First-principles data

crystal & symmetry & case & experiment & functional & remark & result \\
\hline
tetragonal BaSrZr$_{2}$O$_{6}$ & No. 123 & +1.5% biaxial strain parallel to (001) & - & rigid-ion Morse (force field) & - & volume 14.9 Å³ per atom \\
ZrGeO4 & P-4m2 & - & - & optB88-vdW & - & CBM effective mass 0.26 mₑ \\
ZrSnTe & P4/nmm & on the lattice of ZrGeTe & - & MACE-MPA-0 (machine-learned potential) & - & Voigt–Reuss–Hill shear modulus 83.79 GPa; Young's modulus E in the Hill approximation 215.7 GPa; C11 269.4 GPa; C12 186.3 GPa; C13 94.81 GPa; C33 250.3 GPa \\
Ga3AlAs4 & Cm & -1% biaxial strain in the (001) plane & - & PBEsol & - & volume 22.4 Å³ per atom \\
trigonal Al$_{2}$AsSb & No. 156 & - & - & PBE & doubtful: it includes the strain energy of another functional's geometry & E$_{form}$ -0.29 eV atom⁻¹ \\
Ga5AlP5As & Cm & +1% biaxial strain in the (001) plane & - & PBE+D3(BJ) & - & theoretical E$_{g}$ 0.54 eV \\
BaCaHf2O6 & P4/mmm & - & - & PBE & doubtful & directionally averaged hole effective mass (harmonic mean) 1.196 mₑ \\
cubic In$_{3}$GaSb$_{4}$ & No. 215 & - & - & PBE & - & lowest zone-centre optic mode frequency (negative when imaginary) 34.10 1/cm \\
Pb3STe2 & I4/mmm & I4mm order & - & PBEsol & - & volume 31.0 Å³ per atom \\
NaAgCuF4 & Pc & +2.25% shear strain between [010] and [001] & - & LDA & doubtful & magnetic moment 0.14 μB per atom \\
hexagonal close-packed La & - & - & La (Fm-3m): volume = 37.03 Å³/atom (diffraction) & PBE & - & volume 37.7 Å³ per atom \\
graphite (C) & P63/mmc & +3% biaxial strain in the (0001) plane, other dimensions held & - & rVV10 & doubtful & lowest zone-centre optic mode frequency (negative when imaginary) -47.31 1/cm \\
monoclinic WTi$_{3}$O$_{8}$ & No. 10 & pressurized to 5 GPa & - & PBEsol & - & density of states within about 0.4 eV of the Fermi energy 0.388 states/eV per atom \\
trigonal CdGeNSb & No. 156 & - & - & PBE & - & volume 22.9 Å³ per atom \\
tetragonal FeCo$_{2}$NiSi$_{8}$ & No. 123 & pressurized to 4 GPa & - & PBE & - & density of states within about 0.4 eV of the Fermi energy 0.365 states/eV per atom \\
PbBi2HfO6 & R3 & on the lattice of PbBi2TiO6 & - & PW91 & doubtful & CBM effective mass 0.96 mₑ \\